Computed values

Compound, Symmetry, Theory, Remark, Atomic volume [Å³ per atom], observed
Pb3Zr2SnO9, Cm, LAK, -, 14.8, -
HfSn2PtSe8, #8, r2SCAN+D3(BJ), -, 25.1, -
Y2Mn3NiSi4, P-4m2, DFT-HSE06, doubtful, 16.9, -
AgCuIn2Bi2, #22, DFT-r2SCAN, -, 23.6, -
GaBi2, #139, DFT-PBEsol, -, 26.5, -
BaMgS2O8, #148, DFT-PBEsol, -, 12.5, -
AgSbOS, #129, rev-vdW-DF2, -, 16.9, -
Rb2Bi2O5, P1, DFT-r2SCAN, doubtful: a reported test of magnetic order or of stability may not show what is said of it, 20.8, -
Sc2Ga3AlN6, Cmmm, DFT-PBEsol, -, 10.0, -
ScRhAs, P-62m, DFT-r2SCAN, -, 16.3, -
Lu3Sc3In2O, #42, DFT-PBEsol, -, 20.8, -
HfVSn2O8, #71, PBEsol+U, -, 11.7, -
Ga8Al2N4As3P3, #6, DFT-r2SCAN, -, 17.2, -
Pd2AuCu2, Cmcm, DFT-r2SCAN, -, 14.1, -
WMoS3Se, #31, PET-OMat-S+D3(BJ) (machine-learned potential), -, 18.2, -
Sr2AlGeAs, #11, MACE-MPA-0 (machine-learned potential), -, 29.9, -
Ca2CuAu, #65, DFT-HSE06, -, 23.9, -
Cs2CeI6, #164, DFT-HSE06, -, 49.3, -
GdCd3, #194, MACE-MPA-0 (machine-learned potential), -, 24.6, -
As (arsenic), #74, r2SCAN+D3(BJ), -, 21.2, "As (R-3m): volume 21.52 Å³/atom (299 K, diffraction)"
V3Cu2, #139, DFT-r2SCAN, -, 12.5, -
MgZr6Bi2, #189, DFT-r2SCAN, -, 23.5, -
WAlSe4, #12, revTPSS, -, 21.1, -
PtAuAg2, C2/m, PET-MAD-S 1.6 (machine-learned potential), -, 16.8, -
Pd2AgGa, #123, PET-OMat-S (machine-learned potential), -, 15.7, -
Zr4Ag4Si5Ge3, I-42m, PET-OMAD-S (machine-learned potential), -, 16.9, -
Ba2CaMoO6, #12, DFT-r2SCAN, -, 14.8, Ba2CaMoO6 (Fm-3m): volume 14.71 Å³/atom (diffraction)
Cu2AgTaSSe3, Cm, PET-OMat-S+D3(BJ) (machine-learned potential), -, 23.1, -
W2Pt6CuAg3, I4mm, EAM (force field), -, 15.4, -
Sr2Au3Ag, Cm, MACE-MPA-0 (machine-learned potential), -, 25.7, -
Y4NiPd3Si2, #8, DFT-PBEsol, -, 19.0, -
Rb4ICl7, #38, DFT-PBEsol, -, 36.7, -